Simulation summary

Compound  Symmetry  System  Theory  Result  measured
Sr<sub>2</sub>Fe<sub>3</sub>O<sub>5</sub>  P2/m  -  PBE+U  a-axis length 4.076 Å; unit cell dimension b 3.521 Å; lattice constant c 10.28 Å; ∠(a, c) of the conventional cell 101.4 degrees  -
Cd<sub>3</sub>HgS<sub>4</sub>  P3m1  -1% uniaxial strain along [11-20]  r2SCAN  a-axis length 4.182 Å; lattice constant c 13.61 Å; density 5.405 g/cc; average nearest-neighbor distance ⟨d<sub>NN</sub>⟩ 2.548 Å; smallest first-neighbour distance of mercury 2.561 Å; longest center-to-vertex distance in the Hg coordination polyhedron 2.569 Å  -
CuAl  P-6m2  -2.25% uniaxial strain along [0001]  PBE  a-axis length 2.813 Å; lattice constant c 3.977 Å; density 5.514 g/cc; average nearest-neighbor distance ⟨d<sub>NN</sub>⟩ 2.567 Å; smallest first-neighbour distance of aluminum 2.567 Å; longest center-to-vertex distance in the Al coordination polyhedron 2.813 Å  unstrained CuAl (body-centered orthorhombic): density = 5.13 g/cm³
LaY<sub>2</sub>LuO<sub>6</sub>  Cm  +0.75% biaxial strain in the (100) plane  PBE  a-axis length 13.42 Å; unit cell dimension b 3.572 Å; lattice constant c 6.811 Å; density 6.689 g/cc; average nearest-neighbor distance ⟨d<sub>NN</sub>⟩ 2.247 Å; smallest first-neighbour distance of oxygen 2.195 Å  -
NbTi2W3N6  P3m1  at 10 GPa  r2SCAN  a-axis length 2.842 Å; lattice constant c 16.83 Å; density 11.62 g/cc; average nearest-neighbor distance ⟨d<sub>NN</sub>⟩ 2.146 Å; smallest first-neighbour distance of titanium 2.107 Å; longest center-to-vertex distance in the Ti coordination polyhedron 2.110 Å  -
VMoN<sub>2</sub>  P-3m1  -1.2% biaxial strain in the (0001) plane  PBEsol  a-axis length 2.749 Å; lattice constant c 5.474 Å; density 8.107 g/cc; average nearest-neighbor distance ⟨d<sub>NN</sub>⟩ 2.070 Å; smallest first-neighbour distance of nitrogen 2.044 Å; longest center-to-vertex distance in the N coordination polyhedron 2.149 Å  -
normal spinel Mg2SnO4  Fd-3m  at 5 GPa  PBEsol  a-axis length 8.493 Å; density 5.017 g/cc; average nearest-neighbor distance ⟨d<sub>NN</sub>⟩ 1.988 Å; smallest first-neighbour distance of oxygen 1.962 Å; longest center-to-vertex distance in the O coordination polyhedron 2.055 Å; ΔV/V<sub>0</sub> -3.032 %  Mg2SnO4 (Fd-3m) at ambient pressure: density = 4.74 g/cm³; Mg2SnO4 (H1_1 (spinel type), Fd-3m) at ambient pressure: a = 8.6 Å (diffraction)
InAl3As4  Pm  at 0.5 GPa  PBEsol  a-axis length 6.687 Å; unit cell dimension b 4.066 Å; lattice constant c 7.043 Å; density 4.296 g/cc; average nearest-neighbor distance ⟨d<sub>NN</sub>⟩ 2.468 Å; ⟨d<sub>NN</sub>⟩ (As site, 4-fold coordination) 2.498 Å  -
PdInSn<sub>2</sub>  P-3m1  -  PBEsol  a-axis length 4.475 Å; lattice constant c 5.422 Å; density 8.100 g/cc; average nearest-neighbor distance ⟨d<sub>NN</sub>⟩ 2.745 Å; smallest first-neighbour distance of palladium 2.711 Å; longest center-to-vertex distance in the Pd coordination polyhedron 2.779 Å  -
Co<sub>2</sub>PtPd  P4mm  -1.2% biaxial strain in the (110) plane  PBE  a-axis length 2.680 Å; lattice constant c 22.19 Å; density 13.11 g/cc; average nearest-neighbor distance ⟨d<sub>NN</sub>⟩ 2.627 Å; smallest first-neighbour distance of palladium 2.623 Å; longest center-to-vertex distance in the Pd coordination polyhedron 2.680 Å  -
Ta<sub>4</sub>NiC<sub>3</sub>  P6<sub>3</sub>/mmc  -  PBE  a-axis length 3.131 Å; lattice constant c 23.35 Å  -
Pb<sub>3</sub>S<sub>2</sub>Te  P-3m1  -  PBE  a-axis length 4.376 Å; lattice constant c 10.73 Å; density 7.586 g/cc; average nearest-neighbor distance ⟨d<sub>NN</sub>⟩ 3.060 Å  -
SnSi<sub>7</sub>C<sub>8</sub>  Pm  +0.75% biaxial strain in the (001) plane  PBE  a-axis length 5.512 Å; unit cell dimension b 3.175 Å; lattice constant c 10.34 Å; density 3.775 g/cc; average nearest-neighbor distance ⟨d<sub>NN</sub>⟩ 1.909 Å; smallest first-neighbour distance of tin 2.079 Å  -
Fe<sub>3</sub>Co<sub>5</sub>B<sub>4</sub>  Amm2  +3% uniaxial strain along [010]  PBE  a-axis length 7.064 Å; unit cell dimension b 4.339 Å; lattice constant c 6.983 Å; density 7.843 g/cc; average nearest-neighbor distance ⟨d<sub>NN</sub>⟩ 2.104 Å; smallest first-neighbour distance of iron 2.133 Å  -
Ta<sub>2</sub>NbN<sub>3</sub>  Pmm2  +2% uniaxial strain along [010]  PBEsol  a-axis length 2.884 Å; unit cell dimension b 9.162 Å; lattice constant c 5.149 Å; density 12.13 g/cc; average nearest-neighbor distance ⟨d<sub>NN</sub>⟩ 2.076 Å; smallest first-neighbour distance of tantalum 2.023 Å  -
beta-Ge3N4  P63/m  -  PBEsol  a-axis length 8.057 Å; lattice constant c 3.084 Å; density 5.247 g/cc; average nearest-neighbor distance ⟨d<sub>NN</sub>⟩ 1.837 Å; smallest first-neighbour distance of germanium 1.835 Å; longest center-to-vertex distance in the Ge coordination polyhedron 1.850 Å  a = 8.038, c = 3.074 Å (powder); Ge3N4 (phase not stated): density = 5.25 g/cm³ (300 K)
HfTiN<sub>2</sub>O  Cm  -  PBEsol  a-axis length 13.21 Å; unit cell dimension b 3.145 Å; lattice constant c 7.846 Å; density 8.397 g/cc; average nearest-neighbor distance ⟨d<sub>NN</sub>⟩ 2.024 Å; ∠(a, c) of the conventional cell 100.1 degrees  -
In<sub>4</sub>PAs<sub>2</sub>Sb  Cm  -  PBEsol  a-axis length 14.40 Å; unit cell dimension b 4.342 Å; lattice constant c 7.521 Å; density 5.464 g/cc; average nearest-neighbor distance ⟨d<sub>NN</sub>⟩ 2.611 Å; ∠(a, c) of the conventional cell 100.1 degrees  -
SnSi<sub>3</sub>  R3m  -  PBEsol  a-axis length 4.034 Å; lattice constant c 19.86 Å; density 3.613 g/cc; average nearest-neighbor distance ⟨d<sub>NN</sub>⟩ 2.411 Å; smallest first-neighbour distance of silicon 2.342 Å; longest center-to-vertex distance in the Si coordination polyhedron 2.595 Å  -
W2GeSi3  Amm2  +0.8% biaxial strain in the (001) plane  PBEsol  a-axis length 4.604 Å; unit cell dimension b 4.607 Å; lattice constant c 7.886 Å; density 10.42 g/cc; average nearest-neighbor distance ⟨d<sub>NN</sub>⟩ 2.606 Å; smallest first-neighbour distance of tungsten 2.619 Å  -
Pt5InAs  P4/mmm  -  PBE  a-axis length 4.059 Å; lattice constant c 7.152 Å; density 16.42 g/cc; average nearest-neighbor distance ⟨d<sub>NN</sub>⟩ 2.639 Å  a = 3.998, c = 7.06 Å (powder XRD)
HfTaMoC<sub>3</sub>  P-3m1  at 5 GPa  r2SCAN  a-axis length 3.162 Å; lattice constant c 15.40 Å; density 12.24 g/cc; average nearest-neighbor distance ⟨d<sub>NN</sub>⟩ 2.213 Å; smallest first-neighbour distance of carbon 2.167 Å; longest center-to-vertex distance in the C coordination polyhedron 2.297 Å  -
AlVC2  P3m1  +2% uniaxial strain along [0001]  PBEsol  a-axis length 3.332 Å; lattice constant c 13.18 Å; density 4.008 g/cc; average nearest-neighbor distance ⟨d<sub>NN</sub>⟩ 1.961 Å; smallest first-neighbour distance of carbon 1.905 Å; longest center-to-vertex distance in the C coordination polyhedron 2.211 Å  -
InAuO  Cmme  -  PBEsol  a-axis length 6.200 Å; unit cell dimension b 8.485 Å; lattice constant c 4.494 Å; density 9.210 g/cc; average nearest-neighbor distance ⟨d<sub>NN</sub>⟩ 2.119 Å  -
MgTiH<sub>3</sub>  Cmcm  -  PBEsol  a-axis length 3.022 Å; unit cell dimension b 11.98 Å; lattice constant c 4.877 Å; density 2.829 g/cc; average nearest-neighbor distance ⟨d<sub>NN</sub>⟩ 1.874 Å  -
YGdO<sub>3</sub>  P3m1  +1% uniaxial strain along [1-100]  PBEsol  a-axis length 3.693 Å; lattice constant c 5.801 Å; density 7.192 g/cc; average nearest-neighbor distance ⟨d<sub>NN</sub>⟩ 2.276 Å; smallest first-neighbour distance of gadolinium 2.220 Å; longest center-to-vertex distance in the Gd coordination polyhedron 2.599 Å  -
SnWO<sub>5</sub>  Amm2  -  PBEsol  a-axis length 3.808 Å; unit cell dimension b 3.793 Å; lattice constant c 13.55 Å; density 6.491 g/cc; average nearest-neighbor distance ⟨d<sub>NN</sub>⟩ 1.897 Å  -
La4Y2O9  R3  -  PBEsol  a-axis length 6.620 Å; lattice constant c 17.88 Å; density 6.442 g/cc; average nearest-neighbor distance ⟨d<sub>NN</sub>⟩ 2.326 Å; smallest first-neighbour distance of yttrium 2.218 Å; longest center-to-vertex distance in the Y coordination polyhedron 2.248 Å  -
Li<sub>2</sub>BaSrF<sub>6</sub>  P4/mmm  -  PBEsol  a-axis length 3.895 Å; lattice constant c 7.787 Å; density 4.959 g/cc; average nearest-neighbor distance ⟨d<sub>NN</sub>⟩ 2.090 Å  -
ZnTiO<sub>3</sub>  Pm-3m  at 8 GPa  PBEsol  a-axis length 3.751 Å; density 5.075 g/cc; average nearest-neighbor distance ⟨d<sub>NN</sub>⟩ 2.031 Å; ⟨d<sub>NN</sub>⟩ (Zn site, 12-fold coordination) 2.652 Å  ZnTiO3 (R-3) at ambient pressure: density = 5.16 g/cm³
M'-type YTaO<sub>4</sub>  -  +1% uniaxial strain along [010]  PBE  a-axis length 5.138 Å; unit cell dimension b 5.595 Å; lattice constant c 5.324 Å; density 7.289 g/cc; average nearest-neighbor distance ⟨d<sub>NN</sub>⟩ 1.990 Å; smallest first-neighbour distance of oxygen 1.887 Å  YTaO4 (M' monoclinic, P2/c): density = 7.55 g/cm³ (lightly doped phosphor); YTaO4 (P2/c): a = 5.11, c = 5.292 Å (XRD, on the paper's own axes)
Bi<sub>4</sub>SeTe<sub>5</sub>  Cm  at 4 GPa  r2SCAN+D3(BJ)  a-axis length 15.16 Å; unit cell dimension b 4.187 Å; density 8.599 g/cc; average nearest-neighbor distance ⟨d<sub>NN</sub>⟩ 2.905 Å; mean first-shell distance at the Bi site 3.128 Å  -